Simulation summary

PbHg2ZnTe4 (P3m1) | hybrid DFT (HSE06) | conduction-band effective mass: 0.11 m0
rhombohedral PbB2GeO6 (R-3) | hybrid DFT (HSE06) | atomic volume: 11.1 Å³ per atom
B2 CoGa (Pm-3m), under uniaxial strain of +1% in the [001] direction | PET-OMAD-S (machine-learned potential) | frequency of the lowest Γ-point optical mode (negative values denote imaginary frequencies): 235.8 cm⁻¹
orthorhombic Zr2Mg3Ge (Pmm2) | DFT (r2SCAN) | calculated density: 4.425 g/cc | mean NN distance: 2.789 Å | a-axis length: 3.228 Å | unit cell dimension b: 4.685 Å | c-axis lattice parameter: 8.137 Å | average distance from the Mg site to its 3 nearest neighbors: 2.707 Å
PbCuAgGeS3Se (P1) | PET-OMat-S (machine-learned potential) | E_form: -0.31 eV per atom
rhombohedral K2NaYI6 (R3) | DFT (r2SCAN) | frequency of the lowest Γ-point optical mode (negative values denote imaginary frequencies): 29.22 cm⁻¹ | average electronic part of the relative permittivity: 3.204 | isotropically averaged refractive index n(λ → ∞): 1.790 | birefringence n∥ − n⊥ relative to the optic axis: 0.004
monoclinic AlBN2 (Pc), under uniaxial strain of +1% in the [001] direction | r2SCAN+rVV10 | atomic volume: 9.0 Å³ per atom
tetragonal PTe (I4/mmm) | r2SCAN-L | average DOS within approximately ±0.2 eV of the Fermi level: 0.399 states/eV per atom | mean Fermi velocity ⟨vF⟩: 10.02 10⁵ m/s
monoclinic BaPAs (P2_1/m) | MACE-MPA-0 (machine-learned potential) (remark: doubtful: it relaxed to a cell whose proportions differ from the given one's by over 8%) | atomic volume: 28.1 Å³ per atom
zinc-blende BAs | DFT (PBEsol) | lattice thermal conductivity at 300 K, averaged over x, y and z: 1204 W/(m K) | mean phonon thermal conductivity κph at 300 K, excluding phonon-isotope scattering: 1386 W/(m K) [measured: thermal conductivity = 2400 W/(m K) (295 K, nanosecond TDTR with no transducer)]
hexagonal CSi3 (P-6m2) | sX-LDA | calculated bandgap energy: 0.00 eV
trigonal TiPtSSe3 (P3m1) | rVV10 (remark: without LO-TO splitting) | highest-frequency Γ mode without LO–TO splitting: 297 cm⁻¹